| formula | symmetry | system | functional | result | observed |
|---|---|---|---|---|---|
| cubic AlSb | - | ε_biax = +3% in the (111) plane | MACE-MPA-0 (machine-learned potential) | volume per atom 31.2 Å³/atom | unstrained AlSb (F-43m): volume 28.86 Å³/atom (diffraction) |
| GaAlS3 | R-3, #148 | - | DFT (LDA) | calculated band-gap energy 1.57 eV | - |